## LiF in P6₃/mmc, hexagonal
PET-OMat-S+D3(BJ) (machine-learned potential) results
average volume per atom: 9.4 A^3/atom
lab value: LiF (Fm-3m): volume 8.17 Å³/atom (diffraction)

## YScAg₄ in Cmmm, orthorhombic
DFT-r2SCAN results
average volume per atom: 19.9 A^3/atom

## VTaC in P2₁/m, monoclinic
DFT-PBEsol results
K0: 242 GPa

## LaScSe3 in Pnma
DFT-r2SCAN results
computed E_gap: 1.64 eV

## InZn₄Al₂ in C2/m, monoclinic
DFT-PBEsol results
K0: 71 GPa

## Zr₄PtCu in I422, tetragonal
DFT-HSE06 results
density of electronic states g(E) within roughly 0.2 eV on either side of the Fermi level: 0.739 states/eV per atom

## In₅P₂AsSb₂ in I4̄m2, tetragonal
DFT-HSE06 results
E_form: -0.26 eV atom⁻¹

## Ti₂N in R3̄m, rhombohedral
DFT-r2SCAN results
average volume per atom: 12.5 A^3/atom
lab value: Ti2N (I41/amd): volume 12.58 Å³/atom (diffraction)